DFT results

Within RS-DDH, Sn2LiNaBr6 [R3] is found to have a computed largest energy gap near the Fermi level of 4.354 eV and a computed energy of the lowest unoccupied state relative to the highest occupied state of 4.354 eV.
Within DFT (PBEsol), the (001) surface of Ti2CrCN2 [Immm] (13.3 Å film) is found to have an E_vac − EF of 3.33 eV.
Zr3Ge2 [P4/mbm] was studied in r2SCAN meta-GGA, where its density of states within about 0.4 eV of the Fermi energy equals 0.687 states/eV per atom.
Al5Cu3Ru2 [C2/m] was studied in DFT (PBEsol), where its formation energy per atom equals -0.38 eV per atom.
Within DFT (PBEsol), a (001)-oriented PdScY surface [Pnma] (thickness t = 8.3 Å) is found to have a surface energy γ of 1.30 J/m2.
Within HSE06 hybrid DFT, the (11-20) surface of SrAuBi [P63mc] (7.2 Å film) is found to have a computed smallest direct gap of 0.201 eV.
a (11-20)-oriented Sn4MgTe5 surface [R-3m] (thickness t = 8.8 Å) was studied in vdW-DF-cx, where its ionization potential equals 4.77 eV.
Ga substituting for Pt (Ga_Pt) in Ni9Pd2Pt [P4/mmm] (1 out of 4) was studied in r2SCAN meta-GGA, where its density of states within about 0.4 eV of the Fermi energy equals 1.073 states/eV per atom, its spin polarisation near the Fermi level equals -72.00 %, its cell spin magnetic moment equals 31.03 μB and its largest single-site spin moment (m_max) equals 0.870 μB.
a (10-10)-oriented GaCo3Fe2 surface [P-3m1] (thickness t = 10.3 Å) was studied in r²SCAN+rVV10, where its computed energy band gap equals 0.00 eV.
Within PET-MAD-S 1.6 (machine-learned potential), the (100) surface of V6Mo [C2/m] (13.3 Å film) is found to have a surface energy γ of 3.13 J/m2.
The (11-20) surface of AuCu3Sn2Bi2 [P3m1] (4.3 Å film) was studied in DFT (PBEsol), where its surface energy γ equals 0.70 J/m2.
Na substituting for Hf (Na_Hf) in V4ZrHf [F-43m] (1 out of 4) was studied in HSE06 hybrid DFT, where its substitution energy E_sub equals 1.15 eV.
Within DFT (PBEsol), CoV2Se4 [C2/m] (remark: doubtful: the average over energy may be far from the value at the Fermi level itself, and can even change the other way) is found to have a density of states within about 0.4 eV of the Fermi energy of 0.751 states/eV per atom.
Zn substituting for Ga in TiMo2GaC2 [P63/mmc] (1 in 8) was studied in HSE06 hybrid DFT, where its density of states within about 0.4 eV of the Fermi energy equals 0.319 states/eV per atom.
Ge substituting for Sb (next to 4 Ga) in Ga3AlSb4 [C2221] (1 in 16) was studied in DFT-LDA (remark: doubtful: it includes the strain energy of another functional's geometry), where its substitution energy E_sub equals 0.44 eV.
Within r2SCAN meta-GGA, a (010)-oriented Zr3S surface [Cmcm] (thickness t = 5.0 Å) is found to have a density of states within about 0.2 eV of the Fermi energy of 1.210 states/eV per atom.
a (110)-oriented Cs5HF4 surface [I4/m] (thickness t = 13.4 Å) was studied in PBEsol+D3(BJ), where its ionization potential equals 2.93 eV.
A neutral vacant O site (Va_O) (site 1 of 4) in NiV3O8 [C2] (24-atom supercell) was studied in DFT (PBEsol), where its mean outward relaxation of the nearest neighbours around the defect equals -0.311 angstrom and its maximum change in position of a host atom equals 0.778 angstrom.
Sn2TaS2Se4 [P3m1] was studied in optB88-vdW, where its density of states within about 0.4 eV of the Fermi energy equals 0.271 states/eV per atom.
Within vdW-DF-C09, a neutral Rh vacancy (site 2 of 4) in Sc3Rh7P4 [C2/m] (28-atom cell, from the pure elements) (remark: doubtful: it includes the strain energy of another functional's geometry) is found to have a formation energy E_f of 2.02 eV.
UGeTe [I4/mmm] was studied in BEEF-vdW, where its density of states within about 0.4 eV of the Fermi energy equals 1.721 states/eV per atom, its spin polarisation near the Fermi level equals 78.33 % and its largest single-site spin moment (m_max) equals 1.990 μB. In the lab, it shows an ordered moment of 1.5 μB (for U, 4 K, neutron powder diffraction).
Within vdW-DF-cx, neutral Ir on the Cu site (Ir_Cu) in Ga2CuNiIr2Ti2 [P-4m2] (32-atom supercell) is found to have a density of states within about 0.4 eV of the Fermi energy of 0.615 states/eV per atom.
Within r2SCAN meta-GGA, Zr substituting for La (Zr_La) in TaLaBa2O6 [R-3] (1 out of 4) is found to have a substitution energy E_sub of 0.92 eV.
Within DD-r²SCANH, Te substituting for W in 2H-WSe2 [P63/mmc] (1 in 8) (remark: doubtful) is found to have a computed largest energy gap near the Fermi level of 0.307 eV and a computed energy of the lowest unoccupied state relative to the highest occupied state of 0.307 eV. When undoped WSe2 (2H, P63/mmc) is measured, the band gap is 1.2 eV (bulk, indirect).
A (010) surface slab of CN (~11 Å thick, outermost C replaced by Si) was studied in HSE06 hybrid DFT (remark: doubtful: this k-mesh is coarse for a metal), where its E_vac − EF equals 5.50 eV.
Ga2Ag2S3O [C2] was studied in HSE06 hybrid DFT, where its mixing enthalpy with respect to I-42d AgGaS2 and I-42d AgGaO2 equals 29.29 meV/atom.
Within r2SCAN meta-GGA, Pb5CdS6 [C2/m] is found to have a formation energy per atom of -0.69 eV per atom.
a (001)-oriented IrLaO4 surface [P21/c] (thickness t = 11.1 Å) was studied in r²SCAN+rVV10, where its E_vac − EF equals 4.30 eV.
Within SOGGA11, Ni3Sr [R-3m] (remark: doubtful: it includes the strain energy of another functional's geometry) is found to have a formation energy per atom of 0.08 eV per atom.
InNi4Y [F-43m] was studied in PBEsol+DMFT, where its maximum PM-phase persistent d-shell moment equals 0.093 μB and its largest equal-time local magnetic moment of any d shell equals 1.014 μB.
TiPt5Au3 [Imm2] was studied in SevenNet-0 (machine-learned potential), where its formation energy per atom equals -0.31 eV per atom.
Within r2SCAN meta-GGA, a (001)-oriented YPo surface [Fm-3m] (thickness t = 12.5 Å) is found to have a computed energy band gap of 0.00 eV.